Computed values

K2AuAgO4 [Amm2] by DFT-PBEsol => bulk modulus 33 GPa
AgCuAl2Te4 [I-42m], (100) surface, 6.1 Å film by HSEsol => calculated band gap 1.40 eV
ZnAl$_{4}$O$_{7}$ [C2/c, monoclinic], neutral O monovacancy (V$_\text{O}$) (site 2 of 4), 48-atom cell, from the pure elements by DFT-r2SCAN => formation energy 6.35 eV
MnNi4Ge [C2/m], (100) surface, 15.0 Å film by r2SCAN+rVV10 => density of states within about 0.2 eV of the Fermi level 0.715 states/eV per atom, spin polarisation near the Fermi level -34.26 %, largest spin moment on one atom 3.597 μB
NaNiO$_{2}$ (sodium nickel dioxide) [P2$_{1}$/c, monoclinic], (010) facet, 7.5 Å film by DFT-r2SCAN => mean distance to the nearest neighbour 1.986 Å, distance between the film's outermost nuclei 6.350 Å, shortest distance between two atoms 1.861 Å
TiPt$_{7}$ (100) surface [I4/mmm, tetragonal], 7.8 Å film by DFT-HSE06 => density of states within about 0.2 eV of the Fermi level 0.656 states/eV per atom
MoRh$_{3}$Zn$_{2}$ (101) surface [P4/mmm, tetragonal], 8.2 Å film by DFT (LDA) => work function 4.66 eV
Ba$_{2}$Hg [I4/mmm, tetragonal] by rev-vdW-DF2 => density of states within about 0.4 eV of the Fermi level 0.932 states/eV per atom
LaY$_{4}$Au$_{5}$, slab cut parallel to the (110) plane, about 10 Å thick, with Cu for the outermost Au by DFT-HSE06 => work function 3.05 eV
InSiS3 [C2/m] by rev-vdW-DF2 (remark: doubtful) => hole mass (harmonic mean over directions) 1.179 m_e
InSn$_{3}$Bi (010) surface [P2$_{1}$/m, monoclinic], 6.0 Å film by PBEsol+D3(BJ) => calculated band gap 0.00 eV
In$_{5}$P$_{3}$Sb$_{2}$ [C2, monoclinic] by r2SCAN+D3(BJ) => mean electron effective mass 0.04 electron masses
NaCl-type neodymium monophosphide (001) surface, 11.5 Å film by DFT-r2SCAN (remark: doubtful: the cell isn't fully relaxed) => ionization potential 3.99 eV
TaIr [Pmma, orthorhombic], substitutional Mg on the Ir site (Mg$_\text{Ir}$) (site 1 of 2), 1 in 12 by DFT-PBEsol => density of states within about 0.4 eV of the Fermi level 0.772 states/eV per atom
Ni$_{9}$Ga$_{2}$As [P4/mmm, tetragonal] by PBEsol+DMFT => largest lasting moment of a d shell in the paramagnet 0.161 μB, largest instantaneous moment of a d shell 1.015 μB
Zr$_{2}$NbIn (110) surface [P4/mmm, tetragonal], 9.9 Å film by HSE12s+SOC => calculated band gap 0.00 eV
HfTi$_{2}$N$_{3}$ [P4/nmm, tetragonal] by r2SCAN+SOC => density of states within about 0.4 eV of the Fermi level 0.383 states/eV per atom
Mg$_{6}$In$_{2}$N (111) surface [Fm$\bar{3}$m, cubic], 5.1 Å film by DFT-r2SCAN (remark: doubtful) => work function 3.97 eV
BaMg6Ag4 [P-6m2] by DFT-r2SCAN => density of states within about 0.4 eV of the Fermi level 0.515 states/eV per atom
Ti$_{2}$CoCu$_{3}$Al$_{2}$ [Pm, monoclinic] by DFT-PBEsol => formation energy -0.20 eV per atom
TiPt$_{2}$S$_{2}$Se$_{4}$ [P$\bar{3}$m1, trigonal], neutral Se monovacancy (V$_\text{Se}$) (site 2 of 2), 36-atom cell, from the pure elements by HSE06+D3(BJ) (remark: doubtful: it includes the strain energy of another functional's geometry) => formation energy 2.50 eV
Ba2In2O5 [C2/m], (001) surface, 17.8 Å film by HISS => calculated band gap 3.26 eV [observed: Ba2In2O5 (Ima2): optical gap 2.94 eV (at an unstated temperature, by diffuse reflectance spectroscopy, on a polycrystal)]
CsRbO (11$\bar{2}$0) surface [R3m, rhombohedral], 8.2 Å film by DFT-PBEsol => ionization potential 2.08 eV
Ti$_{5}$Pd$_{3}$ (110) surface [P4/mmm, tetragonal], 6.1 Å film by vdW-DF2 => density of states within about 0.2 eV of the Fermi level 1.430 states/eV per atom
CaNi$_{4}$Sb$_{2}$ (001) surface [P4$_{2}$/mnm, tetragonal], 9.8 Å film by DFT-HSE06 (remark: doubtful: it includes the strain energy of another functional's geometry) => surface energy 1.30 J/m²
SrAlSiH [P3m1] by GW (G₀W₀@r2SCAN) => calculated band gap 1.28 eV [observed: optical gap 0.63 eV (at an unstated temperature, by optical absorption)]
K$_{2}$Ag$_{2}$GeS$_{4}$ [Fddd], Rb on the K site, 1 in every 8 substituted by r2SCANh => calculated widest gap near the Fermi level 2.830 eV, calculated gap between filled and empty levels 2.830 eV
AgH$_{3}$NBr [P2$_{1}$/m, monoclinic], substitutional Hg on the Ag site (Hg$_\text{Ag}$), 1 in 8 by DFT-PBEsol => net spin moment of the cell 1 μB, largest spin moment on one atom 0.205 μB
GaBNP [C2/m, monoclinic], free-standing 2D crystal, 5 layers by r2SCAN+D3(BJ)-ATM => ionization potential 5.54 eV
Rb3KAu2Sb2 [Pm], neutral Rb-on-K antisite, 32-atom cell by DFT-r2SCAN => calculated widest gap near the Fermi level 1.314 eV, calculated gap between filled and empty levels 1.314 eV
Al$_{2}$AsSb (010) surface [Pmc2$_{1}$, orthorhombic], 7.2 Å film by DFT-HSE06 => electron affinity 3.86 eV
Ag8Si3GeS12 [P1] by DFT-HSE06 => volume 22.2 Å³ per atom